First-principles data

Within SevenNet-0 (machine-learned potential), VPd2Au (space group #123) (under uniaxial strain of +0.75% in the [100] direction) is found to have an E_strain of 0.423 meV per atom and a uniaxial tensile stress (negative in compression) of 1.143 GPa. CO2 phase I was studied in rev-vdW-DF2, where its volume per atom equals 14 Å³/atom. Measurements on it find a volume of 14.82 Å³/atom (150 K, diffraction).